[r2SCAN] K₇CuF₉ (space group P4/mmm, #123): net magnetization = 0.00 μB/atom
[PBE] Ti₇O₁₂ (space group P-6, #174): formation energy = -2.80 eV/atom
[r2SCAN] ThMnCoGe₂ (space group I4/mmm, #139): formation energy = -0.54 eV/atom
[an optimally tuned hybrid (PBE-based, with a spin-orbit correction)] K2HfI6 (space group Fm-3m): computed Eg^dir − Eg (optimally tuned hybrid) = 0.00 eV
[rev-vdW-DF2] CH3SI (space group P21): formation energy = -0.05 eV/atom
[HSE06] Sc₃SbTe₃ (space group Amm2, #38): computed energy band gap = 0.00 eV
[r2SCAN] Y2Co15Cu2 (space group C2): cell volume per atom = 12.7 Å^3/atom
[an optimally tuned hybrid (PBE-based, with a spin-orbit correction)] SrAl₂Te₄ (space group I422, #97): computed Eg^dir − Eg (optimally tuned hybrid) = 0.38 eV
[r2SCAN+U] Fe3O2F5 (space group C2): density = 4.33 g/cm³, energy relative to competing phases = 22 meV atom⁻¹
[r2SCAN+U] MnFe2O4 (space group I-42m): density = 3.95 g/cm³; vs lab value: MnFe2O4 (jacobsite, Fd-3m): density = 4.95 g/cm³
[r2SCAN] SrCu₂Cd(CN)₆ (space group P1, #1): cell volume per atom = 20.6 Å^3/atom
[vdW-DF-cx] LiSnN (space group R3m, #160): formation energy = -0.27 eV/atom
[r2SCAN] cubic CaCoO₃: max. atomic moment = 2.09 μ_B, saturation magnetization = 0.62 T, absolute spin polarisation at the Fermi level = 71 %, energy of the lowest non-ferromagnetic order relative to the ferromagnetic state = 92.8 meV per magnetic atom
[PBE] Sr₈Fe₃N₈ (space group C2/m, #12): computed energy band gap = 0.00 eV
[PBE] TlAg5Se3 (space group P4/nbm): computed energy band gap = 0.00 eV
[r2SCAN] V2Mn2Fe5Al4 (space group Cmcm): max. atomic moment = 3.49 μ_B, saturation magnetization = 0.50 T, absolute spin polarisation at the Fermi level = 25 %, energy of the lowest non-ferromagnetic order relative to the ferromagnetic state = 6 meV per magnetic atom
[HSE06] Lu₁₀O₁₁(SeO₃)₄ (space group C2/c, #15): cell volume per atom = 14.2 Å^3/atom
[PBE+U] LiAlV4O6 (space group C2/m): formation energy = -2.35 eV/atom
[r2SCAN+rVV10] Na₂CuAuBr₆ (space group Cm, #8): formation energy = -0.81 eV/atom
[r2SCAN+rVV10] γ-tin difluoride (space group P4₁2₁2, #92): cell volume per atom = 17.4 Å^3/atom; vs lab value: SnF2 (P212121): volume = 18.11 Å³/atom (diffraction)
[r2SCAN+rVV10] Sr(ClO₃)₂ (strontium chlorate) (space group Fdd2, #43): density = 3.13 g/cm³, energy relative to competing phases = 185 meV atom⁻¹, cohesive energy = 3.24 eV/atom; vs lab value: density = 3.15 g/cm³ (288 to 298 K)
[r2SCAN] Pd₆ZnSi₂ (space group P-62m, #189): density = 9.72 g/cm³, energy relative to competing phases = 81 meV atom⁻¹, cohesive energy = 4.48 eV/atom, density of states at the Fermi level = 0.33 per eV per atom
[r2SCAN] K₂Mn₂ReO₆ (space group C2/m, #12): cell volume per atom = 13.8 Å^3/atom
[r2SCAN+U fit to orders, Monte Carlo] K₂CoO₃ (space group Cmcm, #63), transition: Néel: Néel temperature TN from a fit to the energies of magnetic orderings = 55 K